Formula; Space group; Case; Method; Remark; Result; observed
half-Heusler CuMgSb; -; +3% biaxial strain parallel to (001), zero out-of-plane strain; PET-OMat-S (machine-learned potential); -; minimum optical phonon frequency ω_min at the Γ point (imaginary modes negative) 130.8 cm^-1; -
CoNi2Cu3Al6; Pm; +4.5% biaxial strain in the (001) plane, other dimensions held; GGA-PBEsol; -; "average distance from each atom to its closest neighbor 2.542 Å; distance from nickel to the closest atom in its first coordination shell 2.509 Å; largest Ni–ligand distance in the first coordination shell 2.615 Å"; -
ZnCd3S2Te2; Pm; -; HSE; -; average nearest-neighbor distance at the 4-coordinate Zn site 2.572 Å; -
WTa2Si2C5; P3m1; -; r²SCAN; -; near-Fermi-level density of states (DOS, window half-width ≈ 0.4 eV) 0.354 states/eV per atom; -
PdIn; Pm-3m; +3% biaxial strain in the (111) plane, other dimensions held; GGA-PBEsol; -; "near-Fermi-level density of states (DOS, window half-width ≈ 0.2 eV) 0.388 states/eV per atom; Fermi velocity averaged over the Fermi surface 9.209 10⁵ m/s; energy difference ΔE with respect to the unstrained lattice 24.74 meV/atom; average in-plane normal stress (+ tensile, − compressive) 7.598 GPa"; -
C12H10P2Te2; P1; at 2 GPa; rVV10; -; hole eff. mass (directional harmonic avg.) 1.005 m_e; -
MnZrGe; I4/mmm; uniaxially strained by +1.5% along [001]; LDA; doubtful; "energy difference ΔE with respect to the unstrained lattice 1.993 meV/atom; σ (uniaxial, tension positive) 2.077 GPa"; -
Ba2SrZn3In9; Fmm2; -; PET-MAD-S 1.6 (machine-learned potential); -; formation energy from the elements -0.48 eV per atom; -
AlGa2PSe3; Cm; -; HSE; -; calculated minimum direct band gap 1.593 eV; -
Al6N2P3As; P3m1; biaxially strained by +2% in the (0001) plane; Hartree-Fock; -; calculated band gap Eg 6.22 eV; -
Ni5Mo; Cmmm; -; GGA-PBEsol; -; formation energy from the elements -0.06 eV per atom; -
Ba2MnTeO6; P4/mmm; -; r²SCAN; -; "near-Fermi-level density of states (DOS, window half-width ≈ 0.2 eV) 0.098 states/eV per atom; spin polarisation near the Fermi level 37.32 %; maximum local spin moment 3.694 μ_B"; Ba2MnTeO6 (Fm-3m): ordered moment = 4.34 μB (for Mn, 2.1 K, neutron powder diffraction)